Computed values

At the Boltzmann equation in r2SCAN+rVV10 level, KAl₃SnP₄ (P3m1) shows a share of the lattice thermal conductivity that is tunnelling between modes at 300 K by the Boltzmann equation in r2SCAN of 1.81 %, a ratio of the lattice thermal conductivity in r2SCAN with dispersion forces at 300 K in the best direction to that in the worst of 13.4, a lattice thermal conductivity in r2SCAN with dispersion forces at 300 K in the worst direction of 1.14 W/(m K), a mean width of the phonons, as a share of their frequency, in r2SCAN with dispersion forces at 300 K of 0.6 % and a mean lattice thermal conductivity at 300 K by the Boltzmann equation in r2SCAN of 10.55 W/(m K).
At the r2SCAN+U level, ZnPt₃O₇ (Pmn2₁) shows a formation energy of -0.87 eV per atom.
According to DFT-r2SCAN, the (331) surface plane of SrIn₂O₄ (Fd3̄m) (remark: may be polar) has a surface energy of 1.23 J/m².
At the r2SCAN+D4 level, HfGeTe (P4/nmm) shows a density of 9.03 g/cm³ and a states at Fermi level of 0.197 per eV per atom. In experiments on HfGeTe (P4/nmm), the density is 9.88 g/cm³ (tetragonal, X-ray density).
According to DFT-r2SCAN, Ag3VSe4 (P-43m) has a magnetic moment of 0.00 μB per atom.
At the DFT-PBEsol level, the (100) surface plane of CoNi₂Si₆ (C2/c) (spin-unpolarized) shows a surface energy of 1.42 J/m².
At the ensemble Monte Carlo (on r2SCAN's valleys corrected by HSE06, with an input set by hand) level, Be₃TeSe₂ (Cmc2₁) (bands: hse06, direction: fastest, kelvin: 300, field: 100, length: 50, height: 0.01) (remark: with an input chosen by hand) shows a maximum drift velocity of electrons of 1.37 10⁷ cm/s, a field at which electrons reach 90% of their maximum velocity of 220 kV/cm, a drift velocity of electrons at 100 kV/cm of 0.97 10⁷ cm/s, a mean energy of electrons at 100 kV/cm of 0.073 eV, a mean velocity of electrons over their first 50 nm at 100 kV/cm of 0.94 10⁷ cm/s and an electron mobility along the field by Monte Carlo of 260 cm²/(V s).
According to DFT-r2SCAN, Li₂CaAg₄ (I4/mmm) has a phonon-limited resistivity at 300 K along the best direction in r2SCAN of 7.46 μΩ cm, a ratio of the highest to the lowest resistivity by direction in r2SCAN of 1.13, a phonon-limited resistivity at 77 K by Ziman's formula in r2SCAN of 1.40 μΩ cm, a rise of the phonon-limited resistivity with temperature at 300 K in r2SCAN of 0.362 % per K, a Drude lifetime of the electrons at 300 K in r2SCAN of 17.5 fs and a plasma energy in r2SCAN of 5.88 eV.
At the DFT-r2SCAN level, the (103) surface plane of HgGaAlSiAs₄ (I4̄) shows a surface energy of 0.73 J/m².
According to GW (G₀W₀@r2SCAN), ordered Ge₀.₅Si₀.₅ (P3₁12) (start: r²SCAN) has a calculated band gap of 1.97 eV. In experiments on Ge0.5Si0.5 (alloy, amorphous), the optical gap is 1.45 eV (film, hydrogenated a-Si,Ge:H, about 50 at.% Ge, glow discharge, Tauc plot).
At the HSEsol level, cubic perovskite BaZrO₃ shows a magnetic moment of 0.00 μB per atom.
According to the Hubbard-I limit (on PBEsol, with multiplets scaled to measurement), TlTmTe₂ (R3̄m) has a f ion's valence in the Hubbard-I limit of 3 and an energy to bring an electron from the filled bands into the f shell, in the Hubbard-I limit of 2.0 eV.
According to r2SCAN+rVV10, Ca3BiTe2 (P-3m1) has a formation energy of -1.52 eV per atom.
According to r2SCAN+rVV10, K₂Se₃ (Cmc2₁) has a volume of 29.9 Å³ per atom. In the lab, it shows a volume of 30.89 Å³/atom (diffraction).
According to DFT-r2SCAN, the (100) surface plane of Be₂Ge₃O₈ (C2/m) has an ionization energy of 6.50 eV.
According to DFT-r2SCAN, Sc₂SbI₂ (P3̄m1) has a width of the clear window above the lowest plasmon of 0.03 eV, a width of the hyperbolic range of photon energy of 0.68 eV, a chroma C* of 12, a lightness L* of 51, a redness a* of 8 and a yellowness b* of -9.